First-principles data

| compound | space group | system | theory | remark | result | measured |
|---|---|---|---|---|---|---|
| tetragonal CaMgNH | I4_1md | +1.5% biaxial strain in the (100) plane | GW (G0W0@PBE) | - | calculated smallest direct gap 2.603 eV | - |
| rhombohedral ordered Ga0.5In0.5N | R-3m | - | RPBE | - | formation energy 0.36 eV/atom | - |
| ZnSnO2 | P4mm | - | HSE06@PBE | - | calculated band gap 2.23 eV | - |
| calcite-type AlBO3 | - | - | WC | - | calculated smallest direct gap 5.946 eV | - |
| trigonal ordered In0.5Al0.5N | P3m1 | - | PBE0 | - | calculated band gap 2.78 eV | In0.5Al0.5N (alloy, wurtzite, P63mc): optical gap = 2.56 eV (film, sputtered on sapphire, degenerate n-type 10^20-10^21 cm-3, Burstein-Moss shifted) |
| monoclinic CoPt3GeSi3 | Pm | - | LAK | - | density of states within about 0.2 eV of the Fermi level 0.284 states/eV per atom | - |
| w-InN | - | +0.5% biaxial strain in the (11-20) plane | GGA-PBEsol | - | calculated band gap 0.00 eV | unstrained InN (P63mc): band gap = 0.7 eV (photoluminescence) |
| Ni4SiGe3 | Pm | +1% biaxial strain in the (100) plane | GGA-PBE | doubtful | energy relative to the unstrained cell 1.688 meV/atom | - |